| formula | space group | case | lab value | theory | remark | result |
|---|---|---|---|---|---|---|
| FeW3 | Fm-3m, cubic | (1 1 0)-oriented surface, slab thickness = 4.4 Å | - | EAM (force field) | - | surface energy per unit area 2.45 J/m2 |
| beta-MoB | Cmcm, orthorhombic | (0 0 1)-oriented surface, slab thickness = 10.7 Å | - | WC | doubtful: it includes the strain energy of another functional's geometry | surface energy per unit area 3.77 J/m2 |
| gamma-TiCu | P4/nmm, tetragonal | - | volume 14.22 Å³/atom (diffraction) | PET-OMat-S (machine-learned potential) | - | average volume per atom 14.3 Å³/atom |
| rock-salt ZrN | Fm-3m, cubic | - | bulk modulus 248 GPa | DFT-r2SCAN | - | bulk modulus 264 GPa |
| AgCu7O4 | R-3m | neutral Cu vacancy (site 3 of 3), 24-atom cell | - | DFT-PBEsol | - | theoretical maximum gap around the Fermi energy 0.583 eV; theoretical gap between the highest occupied and lowest unoccupied levels 0.000 eV |
| SbNbS4 | P-6m2, hexagonal | niobium-site tungsten (W_{Nb}), substituted fraction x = 1/4 | - | DFT-PBE | doubtful: it includes the strain energy of another functional's geometry | substitution energy 1.01 eV |
| CuPt-ordered Ga0.5Al0.5As | R3m, rhombohedral | (11-20)-oriented surface, slab thickness = 12.1 Å | - | HSE06@PBE | - | electron affinity 3.94 eV |
| EuPtAl3 | Fmm2, orthorhombic | - | - | PBEsol+U | - | magnetic moment per atom 1.42 μB per atom |
| In2Al3PAs4 | Imm2 | - | - | DFT-PBEsol | - | electron effective mass m* 0.08 m_0 |
| K3SbS4 | I-43m, cubic | (0 0 1)-oriented surface, slab thickness = 15.3 Å | - | DFT-PBEsol | - | surface energy per unit area 0.25 J/m2 |
| NaSn2As2 | R-3m, rhombohedral | (11-20)-oriented surface, slab thickness = 8.1 Å | - | DFT-r2SCAN | doubtful: it includes the strain energy of another functional's geometry | surface energy per unit area 0.65 J/m2 |
| P | - | atomically thin sheet | - | WC | - | ionization energy 6.01 eV |
| ordered LiBr0.5I0.5 | P3m1, trigonal | - | - | DFT-PBEsol | - | theoretical maximum gap around the Fermi energy 4.008 eV; theoretical gap between the highest occupied and lowest unoccupied levels 4.008 eV |
| InGaSSe | R3m | sheet, 1 layer | - | rev-vdW-DF2 | doubtful | ionization energy 6.59 eV |
| CaCo2Ge2 | I4/mmm, tetragonal | (1 0 1)-oriented surface, slab thickness = 3.7 Å | - | DFT-PBE | - | D(E) averaged from about 0.2 eV below to about 0.2 eV above E_F 1.024 states/eV per atom |
| Pd2BiSb | P-6m2, hexagonal | (11-20)-oriented surface, slab thickness = 6.3 Å | - | r2SCAN+rVV10 | - | work function Φ 4.54 eV |
| TaS2 | - | atomically thin sheet | - | DFT-r2SCAN | doubtful | D(E) averaged from about 0.4 eV below to about 0.4 eV above E_F 0.604 states/eV per atom |
| WMoS4 | Pmma | - | - | rev-vdW-DF2 | - | average volume per atom 17.9 Å³/atom |
| Ga3AlN2P2 | P3m1, trigonal | neutral vacant nitrogen site (Va_{N}) (next to 4 Ga), 32-atom supercell, referenced to the pure elements | - | DFT (LDA) | doubtful: it includes the strain energy of another functional's geometry | formation enthalpy 2.59 eV |
| WSi2 | - | (001) thin film, roughly 8 angstroms thick | - | DFT-PBEsol | - | D(E) averaged from about 0.2 eV below to about 0.2 eV above E_F 0.612 states/eV per atom |
| romarchite (SnO) | - | neutral vacant oxygen site (Va_{O}), -0.75% biaxial (001) strain, 32-atom supercell, O-rich conditions | - | SevenNet-l3i5 (machine-learned potential) | doubtful: it includes the strain energy of another functional's geometry | formation enthalpy 3.54 eV |
| alpha-Zr | P6_3/mmc, hexagonal | (0001)-oriented surface, slab thickness = 7.8 Å | - | revPBE | - | D(E) averaged from about 0.2 eV below to about 0.2 eV above E_F 1.816 states/eV per atom |
| SrPbTi2O6 | P4mm, tetragonal | oxygen-site chlorine (Cl_{O}) (4-fold site), 16.7% Cl substitution | Pb0.5Sr0.5TiO3 (alloy): optical gap 3.55 eV (film) | DFT-HSE06 | doubtful | theoretical maximum gap around the Fermi energy 1.573 eV |
| CrNbC2 | - | (11-20) film, about 7 Å thick (on the ordered crystal's own axes) | - | DFT-r2SCAN | doubtful | theoretical bandgap energy 0.00 eV |